First-principles data

Crystal & Symmetry & experimental value & Method & Volume per atom [Å³ per atom] \\
\hline
Si7Ge & P-43m & - & r2SCAN & 21 \\
monoclinic HfMn3Fe3SiGe5 & P2 & - & PET-OMat-S (machine-learned potential) & 14 \\
orthorhombic WGeSi & Cmcm & - & PET-OMat-S (machine-learned potential) & 15 \\
CoCu2 & I4/mmm & - & PBE & 12 \\
orthorhombic TiTaAl4 & Amm2 & - & PET-OMat-S (machine-learned potential) & 16 \\
triclinic HfGeSi4N8 & P1 & - & PBEsol & 11 \\
rhombohedral AlGaPAs & R3m & - & r²SCAN+rVV10 & 21 \\
orthorhombic HfWVIrO8 & Pmmm & - & MACE-MPA-0 (machine-learned potential) & 12 \\
monoclinic Al5InPAs5 & Pm & - & PET-MAD-S 1.6 (machine-learned potential) & 23 \\
cubic Y6Tl2SiC & Fm-3m & - & optB88-vdW & 27 \\
CdZn3S2Se2 & Cmm2 & - & PET-OMat-S (machine-learned potential) & 23 \\
L10 FeNi & - & volume = 11.49 Å³/atom (diffraction) & vdW-DF-cx & 11 \\